Simulation summary

With optB86b-vdW, we obtain for Cu (Fm-3m) a speed of sound for longitudinal waves of 4.96 km/s, a shear-wave speed of 2.44 km/s and a T_Debye of 353 K. Experimentally, it has a longitudinal speed of sound of 5010 m/s (298 K, rolled), a transverse speed of sound of 2.27 km/s (298 K) and a Debye temperature of 315 K (fcc, 298 K).
With HSE06+D3, we obtain for LiIn (No. 227) a polycrystalline shear modulus G of 26.5 GPa, an isotropic Young's modulus of 67.5 GPa, a Poisson's ratio of a randomly oriented polycrystal of 0.271, a stiffness matrix element C11 of 62.9 GPa, a stiffness matrix element C12 of 42.3 GPa and a stiffness matrix element C13 of 42.3 GPa. In the lab, LiIn (Fd-3m) shows a C11 of 55.89 GPa (single crystal, 293 K, ultrasonic) and a C12 of 41.69 GPa (single crystal, 293 K, ultrasonic).
Calculations on 2H-tin disulfide (No. 164) with rVV10, Reuss's bound, as under hydrostatic pressure yield a bulk modulus B_0 of 30 GPa. In the lab, SnS2 (P-3m1) shows a bulk modulus of 27.9 GPa.
Calculations on olivine-type Mg2GeSe4 with HSE06 yield a calculated E_g (direct) of 2.59 eV. Experiment gives it a band gap of 2.02 eV (orthorhombic, single crystal).
With revTPSS, we obtain for Bi2Mo3O12 (dibismuth trimolybdenum dodecaoxide) (No. 14) a cell parameter a of 7.735 angstrom, a unit cell dimension b of 11.417 angstrom, a unit-cell parameter c of 11.977 angstrom and a lattice angle β of 114.71 °.
Calculations on InI (Cmcm) with r²SCAN+D4 yield a cell parameter a of 4.855 angstrom, a unit cell dimension b of 12.743 angstrom and a unit-cell parameter c of 4.756 angstrom. Experimentally, it has a = 4.75, b = 12.76, c = 4.91 Å (diffraction, on the paper's own axes).
With revPBE+D3, we obtain for niobium tin carbide MAX phase a formation energy per atom of -0.50 eV atom⁻¹.
With r²SCAN+D3, we obtain for ZrB12 (Fm-3m) a bulk modulus B_0 of 243 GPa. In the lab, ZrB12 (Fm-3m) shows a bulk modulus of 234 GPa (from elastic constants measured at low temperature).
Calculations on rock-salt NaF (Fm-3m) with SCAN yield a bulk modulus B_0 of 60 GPa. Experiment gives it a bulk modulus of 48.5 GPa.
Calculations on cotunnite-type strontium hydride (No. 62) with r²SCAN0 yield a V/N of 14.8 Å3/atom. Experimentally, it has a volume of 14.93 Å³/atom (293 K, diffraction).
With r²SCAN, we obtain for NaCl (sodium chloride) a formation energy per atom of -2.09 eV atom⁻¹. Experiment gives it a formation enthalpy of -411.15 kJ/mol, or -2.1306 eV/atom (298.15 K).
With BLYP, we obtain for α-thallium a speed of sound for longitudinal waves of 1.53 km/s, a shear-wave speed of 0.586 km/s and a T_Debye of 57.5 K. Measurements on it find a longitudinal speed of sound of 1630 m/s (hcp), a transverse speed of sound of 480 m/s, or 0.48 km/s and a Debye temperature of 100 K (hexagonal).
Calculations on diopside (calcium magnesium metasilicate) with r²SCAN+rVV10 yield a stiffness matrix element C33 of 285 GPa, a stiffness matrix element C44 of 84.6 GPa and a stiffness matrix element C66 of 81.8 GPa.
Calculations on CaTe2O5 (No. 14) with HSE06 yield a formation energy per atom of -1.63 eV atom⁻¹.
With BLYP, we obtain for Ni (nickel) a polycrystalline shear modulus G of 75.1 GPa, an isotropic Young's modulus of 196 GPa, a Poisson's ratio of a randomly oriented polycrystal of 0.307, a stiffness matrix element C11 of 237 GPa, a stiffness matrix element C12 of 136 GPa and a stiffness matrix element C13 of 136 GPa. In the lab, Ni (Fm-3m) shows a shear modulus of 78.5 GPa (mean of published measurements), a Young's modulus of 210 GPa (approximate), a Poisson's ratio of 0.31 (polycrystal, 295 K), a C11 of 246.5 GPa (cubic, single crystal, 298 K) and a C12 of 150.8 GPa (fcc).
With vdW-DF-cx, we obtain for Pd2MnSn (Fm-3m) a cell parameter a of 6.337 angstrom. When it is measured, a = 6.38 Å (L21, 298 K).
Calculations on rhombohedral nickel(II) sulfide (with r2SCAN cell and atomic positions) with RPA yield a formation energy per atom of -0.37 eV atom⁻¹. In the lab, it shows a formation enthalpy of -84.9 kJ/mol (millerite, 298 K).
Calculations on L12 FeNi3 with PBE yield a formation energy per atom of -0.09 eV atom⁻¹.
Calculations on antifluorite Mg2Sn (Fm-3m) with HSE06+D3 (remark: of the electrons alone, at long wavelengths) yield a real part of the refractive index of 3.84 and a refractive index anisotropy (Δn) of 0.000. As measured, it has a refractive index of 4.2 (at 550 nm, approximate value).
Calculations on Cs2Hg6S7 (No. 102) with PBE+D3 yield a V/N of 27.6 Å3/atom. Experimentally, it has a volume of 27.62 Å³/atom (215 K, diffraction).
With HSE06, we obtain for hübnerite (manganese tungstate) a calculated E_g (direct) of 3.63 eV.
With HSE06, we obtain for α-strontium metasilicate a cell parameter a of 12.371 angstrom, a unit cell dimension b of 7.168 angstrom, a unit-cell parameter c of 10.898 angstrom and a lattice angle β of 111.63 °. When SrSiO3 (C2/c) is measured, a = 12.305, b = 7.129, c = 10.861 Å (single crystal, single-crystal diffraction, on the paper's own axes).
With SCAN, we obtain for LaAu2Ge2 (No. 139) a cell parameter a of 4.506 angstrom and a unit-cell parameter c of 10.123 angstrom. Experiment gives it a = 4.422, c = 10.45 Å (ThCr2Si2-type tetragonal, 300 K, powder XRD).
Calculations on LaTi2Al20 (Fd-3m) with PBE+D3 yield a V/N of 16.8 Å3/atom. Measurements on it find a volume of 17.52 Å³/atom (298 K, diffraction).
With vdW-DF2, we obtain for cementite (iron carbide) (No. 62) a cell parameter a of 5.125 angstrom, a unit cell dimension b of 6.885 angstrom and a unit-cell parameter c of 4.618 angstrom. Experiment gives it a = 5.084, b = 6.738, c = 4.514 Å (60 K, diffraction, on the paper's own axes).
Calculations on scheelite strontium tungstate (No. 88) with r²SCAN (remark: without LO-TO splitting) yield a highest optical phonon frequency at Γ of 933 cm⁻¹. As measured, it has a highest zone-centre phonon of 921 cm⁻¹ (room-temperature Raman scattering).
With BEEF-vdW, we obtain for rhombohedral bismuth telluride (remark: without LO-TO splitting) a highest optical phonon frequency at Γ of 135 cm⁻¹. Experimentally, it has a highest zone-centre phonon of 132.1 cm⁻¹ (Raman).
With optB86b-vdW, we obtain for Mn2Al3Si3O11(OH)3 (No. 11) a formation energy per atom of -2.46 eV atom⁻¹.
With PBE0, we obtain for L21-Ni2TiAl a magnetic moment of 0.17 μB/atom.
With optB88-vdW, we obtain for EuCdGeS4 (No. 40) a V/N of 23.9 Å3/atom.
Calculations on RbY(TeO3)2 (No. 62) with vdW-DF3-opt2 yield a calculated electronic band gap of 2.87 eV.
Calculations on kesterite copper zinc germanium sulfide (No. 82) with HSEsol yield a formation energy per atom of -0.61 eV atom⁻¹.